First-principles data

Within r²SCAN+D3, α-ZrNI (Pmmn) is found to have a net magnetic moment of 0.00 μB/atom.
Within r²SCAN+U, NiCoPt2O6 (R3) is found to have a volume of 10.5 Å³/atom.
In the lab, LiBO2 (P21/c) shows a volume of 9.26 Å³/atom (diffraction). Within DFT-r2SCAN, LiBO2 (lithium metaborate) (Aem2) is found to have a volume of 9.5 Å³/atom.
Within r²SCAN+rVV10, ordered Sn1.8Si3.2O6S4 (P-1) is found to have a volume of 18.2 Å³/atom.
Within r²SCAN+U, CrRb3F6 (Fm-3m) is found to have a net magnetic moment of 0.30 μB/atom.
CuMn2NaP2 (I4mm) was studied in DFT-r2SCAN, where its largest atomic moment equals 3.72 μB, its magnetisation equals 0.00 T and its lead of parallel spins over the best other order equals -513 meV per magnetic atom.
Within PBEsol+DMFT at 600 K with a fixed double counting, paramagnetic, NiCoSe4 (P21/c) (double counting: fixed, kelvin: 600) is found to have a paramagnet's gap by DMFT of 0.0 eV, a mass enhancement by DMFT of 1.9, an electronic heat capacity coefficient γ by DMFT, per formula unit of 22.5 mJ/(mol K²), a paramagnet's largest lasting local moment along one axis by DMFT of 0.6 μB and a largest instantaneous local moment along one axis by DMFT of 1.49 μB.
CsP2 (R-3m) (nonmagnetic calculation) was studied in DFT-r2SCAN, where its volume equals 33.9 Å³/atom.
Within DFT-r2SCAN, TlLu(SeO4)2 (P-3m1) is found to have a volume of 18.0 Å³/atom.
Within r²SCAN+rVV10, montroydite (mercury monoxide) is found to have a net magnetic moment of 0.00 μB/atom.
Fe2NiO2F4 (C2/m) was studied in r²SCAN+rVV10, where its volume equals 10.7 Å³/atom.
ZnMo3S4 (P1) was studied in DFT-r2SCAN, where its bulk modulus equals 88 GPa.
Within DFT-r2SCAN, Bi4Rh6Ba (P-6m2) is found to have a formation energy of -0.21 eV/atom.
Within DFT-HSE06, Ag2GeTe3 (Cc) is found to have a volume of 31.5 Å³/atom.
Within DFT-HSE06, Mg2In2S5 (P-3m1) is found to have a theoretical band gap of 2.16 eV.
Within DFT-r2SCAN, BeCrVO4 (Pnma) is found to have a formation energy of -2.66 eV/atom.
Within DFT-r2SCAN, EuB2 (P6/mmm) is found to have a shear modulus of 88 GPa and a Young's modulus of 213 GPa.
Within DFT-r2SCAN, Mg2BeN2 (P21/c) is found to have a theoretical least direct gap of 2.22 eV.
Within DFT-r2SCAN, NaF3 (C2/m) is found to have a net magnetic moment of 0.00 μB/atom.
Hf8B3Te6 (R-3m) was studied in r²SCAN+rVV10 (remark: the magnetic order is undecided), where its largest atomic moment equals 0.19 μB, its magnetisation equals 0.03 T, its size of the spin polarisation at Fermi level equals 14 % and its lead of parallel spins over the best other order equals 3.8 meV per magnetic atom.
Within DFT-HSE06, SnNb2O6 (tin niobate) (C2/c) is found to have a formation energy of -2.43 eV/atom.
Within r²SCAN+rVV10, Zn2Mn2RbAs3 (P-4m2) is found to have a volume of 22.1 Å³/atom.
Within DFT-r2SCAN, PdScO2 (P63/mmc) is found to have a net magnetic moment of 0.00 μB/atom.
Within DFT-HSE06, ordered Na0.5Li0.5AgS (P-4m2) is found to have a volume of 19.4 Å³/atom.